Computed values

crystal	space group	theory	result	measured
NaHfS$_2$	R-3m	r2SCAN, for the best-conducting or the mean polarisation	ħω at interband Im ε = 1 (best-conducting or mean polarization) 2.96 eV; energy of the first plasmon for the polarisation of highest conductivity or averaged over polarisations 1.98 eV	-
LaAuBi$_2$	P4/nmm	r2SCAN meta-GGA	total magnetic moment per atom 0.00 Bohr magnetons per atom	-
double perovskite Sr$_2$MgMoO$_6$	I4/m	HSE06 hybrid DFT	calculated smallest direct band-gap energy E$_g$,dir 3.67 eV; mass per unit volume 5.31 g/cm^3; formation energy with respect to competing phases -18 meV atom⁻¹	band gap 2.7 eV (powder, diffuse reflectance)
KSeCN	P2$_1$/c	HSE06 hybrid DFT	calculated band gap 4.95 eV	-